Computed values

LDA predicts that tetragonal YGaN2 in No. 115 (biaxially strained by -1% in the (001) plane) has a hole effective mass m_h* harmonically averaged over directions of 1.340 m_0.
PBE predicts that silver subfluoride (Ag2F) in No. 164 has a mean density of states in a window of roughly ±0.2 eV centred on E_F of 0.128 states/eV per atom.
Measurements on YAg (Pm-3m) find a C44 of 37.2 GPa (300 K, experiment quoted from Morris et al. 2004). LDA gives YAg in Pm-3m a c44 of 40.31 GPa, a polycrystalline Poisson's ratio ν (Hill average) of 0.322, a polycrystalline longitudinal sound velocity of 4.152 km s⁻¹, an aggregate shear-wave velocity V_S of 2.128 km s⁻¹ and a Debye temperature from elastic constants of 252.3 K.
When unstrained GaN (P63mc) is measured, the volume is 11.52 Å³/atom (diffraction). Tersoff (force field) gives gallium(III) nitride (biaxially strained by -0.75% in the (0001) plane) a V/N of 11 Å³/atom.
PBEsol predicts that tetragonal rhodium(IV) oxide in No. 136 (biaxially strained by -4.5% in the (110) plane) has a lattice strain perpendicular to the (110) planes of 2.755 %.
PBEsol gives trigonal MgCdSe2 in No. 156 a K_0 of 49 GPa.
PBEsol predicts that rhombohedral WMoGe in No. 160 has a Debye temperature from elastic constants of 263.1 K.
PBEsol predicts that In2SbP in P-4m2 has a K_0 of 52 GPa.